Calculated properties

2H-WSeS (P6_3mc) by r2SCAN+rVV10 → B0 57 GPa
La2MnHfO6 (P21/c) by r2SCAN+U → B0 152 GPa
MgHg2Cd2Se5 (I-4m2) by r2SCAN+rVV10 → B0 53 GPa
ordered Sn2SiTe0.5SeS2.5 (P1) by r2SCAN+rVV10 → B0 22 GPa
GaVO4 (P3_121) by r2SCAN → B0 16 GPa
Ag2Au3Ga (C2/c) by r2SCAN → B0 120 GPa
BaMgSnWO6 (R3m) by r2SCAN → B0 97 GPa
ordered LiTa0.5Nb0.5O2 (Pmma) by r2SCAN+rVV10 → B0 167 GPa
GaAlP2 (R3m) by r2SCAN → B0 89 GPa
Ta2PtC (P6_3/mmc) by r2SCAN → B0 270 GPa
BaZn(BO3)F (P-6) by PBEsol → B0 91 GPa
YPd2Au (P4/mmm) by r2SCAN+rVV10 → B0 143 GPa
Nb8V2Tc4O7 (P4/mmm) by r2SCAN → B0 259 GPa
CaHg3Ti4O12 (Im-3) by r2SCAN → B0 206 GPa
CrTaN2 (P6_3/mmc) by PBEsol → B0 314 GPa
BaCa2Te3 (P-3m1) by r2SCAN → B0 36 GPa
LiScS2 (R-3m) by r2SCAN → B0 59 GPa
K2Se2 (P-62m) by r2SCAN+rVV10 → B0 19 GPa
Th4OsCSb2 (P-3m1) by r2SCAN → B0 100 GPa
Zn2In3Sn (P-4m2) by r2SCAN → B0 51 GPa
Bi2Ti2O7 (Ima2) by r2SCAN+rVV10 → B0 128 GPa
NaCu3S2 (R-3m) by r2SCAN+rVV10 → B0 27 GPa
NaCaSnBrCl4 (P2_1/c) by r2SCAN+rVV10 → B0 24 GPa
Ni2IrSn4 (R-3m) by r2SCAN → B0 118 GPa
ordered Sc3Os3Ge1.5Si0.5B (P-6) by r2SCAN → B0 190 GPa
Al6Sb4Te3 (Imm2) by r2SCAN+rVV10 → B0 35 GPa
Pd6Zn7 (Immm) by r2SCAN → B0 155 GPa
RuC (F-43m) by PBEsol → B0 283 GPa
GdAu3O6 (P6_3mc) by r2SCAN → B0 73 GPa
Cs3In13As10 (R3m) by r2SCAN+rVV10 → B0 46 GPa
Cd(NH3)2Cl2 (Cmm2) by r2SCAN+rVV10 → B0 26 GPa
GeTe (P6_3mc) by r2SCAN+rVV10 → B0 29 GPa [experiment: GeTe (rhombohedral, R3m): bulk modulus 38.7 GPa (ceramic, 300 K, derived from ultrasonic sound velocities)]